## YSeF (C2/m)
HSE06 results
lattice constant a: 9.763 Å
unit cell dimension b: 4.001 Å
lattice parameter c: 6.852 Å
volumetric mass density: 4.862 g/cc
avg. NN distance rNN: 2.489 Å
angle β between the conventional lattice vectors a and c: 107.5 degrees

## cassiterite (SnO2)
HSE06 results
lattice constant a: 4.760 Å
lattice parameter c: 3.193 Å
volumetric mass density: 6.920 g/cc
avg. NN distance rNN: 2.060 Å
avg. distance from Sn to its 6 NNs: 2.062 Å
observed: a = 4.74, c = 3.187 Å (powder, room-temperature XRD), density 7 g/cm³ (288 to 298 K)

## BaSe2Te (P-42_1m)
HSE06 results
lattice constant a: 7.549 Å
lattice parameter c: 4.218 Å
volumetric mass density: 5.843 g/cc
avg. NN distance rNN: 2.779 Å
avg. distance from Ba to its 14 NNs: 3.667 Å

## CaLaCu2Si4 (Amm2)
r2SCAN results
lattice constant a: 4.016 Å
unit cell dimension b: 4.212 Å
lattice parameter c: 17.18 Å
volumetric mass density: 4.781 g/cc
avg. NN distance rNN: 2.564 Å
avg. distance from Si to its 3 NNs: 2.398 Å

## Mn2Ga2Se5, 2D slab, two layers, parallel, Se over Ga
r²SCAN+rVV10 results
lattice constant a: 3.864 Å
avg. NN distance rNN: 2.471 Å
geometric thickness (center to center of the outermost atoms): 28.82 Å
centre-to-centre interlayer spacing: 16.05 Å

## Mg5Y (Cmmm)
r2SCAN results
lattice constant a: 4.546 Å
unit cell dimension b: 13.40 Å
lattice parameter c: 4.794 Å
volumetric mass density: 2.394 g/cc
avg. NN distance rNN: 3.141 Å
avg. distance from Mg to its 12 NNs: 3.250 Å

## MnFe3 (P4/mmm)
PBEsol results
lattice constant a: 2.776 Å
lattice parameter c: 5.647 Å
volumetric mass density: 8.488 g/cc
avg. NN distance rNN: 2.415 Å
avg. distance from Fe to its 8 NNs: 2.420 Å

## AuCu3 (I4/mmm)
r2SCAN results
lattice constant a: 3.742 Å
lattice parameter c: 7.469 Å
volumetric mass density: 12.31 g/cc
avg. NN distance rNN: 2.643 Å
avg. distance from Cu to its 12 NNs: 2.644 Å

## CdBr2, 2D slab, two layers, parallel, Br over Br
r²SCAN+D3(BJ) results
lattice constant a: 3.983 Å
avg. NN distance rNN: 2.788 Å
geometric thickness (center to center of the outermost atoms): 10.14 Å
centre-to-centre interlayer spacing: 6.989 Å

## Ta2MoFe (P4/mmm)
PBEsol results
lattice constant a: 3.132 Å
lattice parameter c: 6.170 Å
volumetric mass density: 14.09 g/cc
avg. NN distance rNN: 2.687 Å
avg. distance from Mo to its 8 NNs: 2.725 Å

## cubic CaGeO3 perovskite (Pm-3m)
HSE06 results
lattice constant a: 3.731 Å
volumetric mass density: 5.139 g/cc
avg. NN distance rNN: 2.020 Å
avg. distance from Ca to its 12 NNs: 2.638 Å
observed: CaGeO3 (perovskite, Pnma): density 5.17 g/cm³

## Ba3PtPd8 (R-3m)
r2SCAN results
lattice constant a: 5.594 Å
lattice parameter c: 27.04 Å
volumetric mass density: 9.915 g/cc
avg. NN distance rNN: 2.848 Å
avg. distance from Pd to its 6 NNs: 2.774 Å

## LuTaN2 (P63/mmc)
r2SCAN results
lattice constant a: 3.138 Å
lattice parameter c: 10.91 Å
volumetric mass density: 13.71 g/cc
avg. NN distance rNN: 2.254 Å
avg. distance from Lu to its 6 NNs: 2.296 Å

## CaCo2SiGe (I4mm)
r2SCAN results
lattice constant a: 3.902 Å
lattice parameter c: 10.09 Å
volumetric mass density: 5.594 g/cc
avg. NN distance rNN: 2.419 Å
avg. distance from Co to its 4 NNs: 2.280 Å

## MgPt2Si2 (Cmcm)
r2SCAN results
lattice constant a: 6.861 Å
unit cell dimension b: 5.450 Å
lattice parameter c: 8.788 Å
volumetric mass density: 9.513 g/cc
avg. NN distance rNN: 2.512 Å
avg. distance from Pt to its 4 NNs: 2.444 Å

## CaFe2Ni3 (P6/mmm)
r2SCAN results
lattice constant a: 5.079 Å
lattice parameter c: 3.813 Å
volumetric mass density: 6.390 g/cc
avg. NN distance rNN: 2.493 Å
avg. distance from Fe to its 6 NNs: 2.405 Å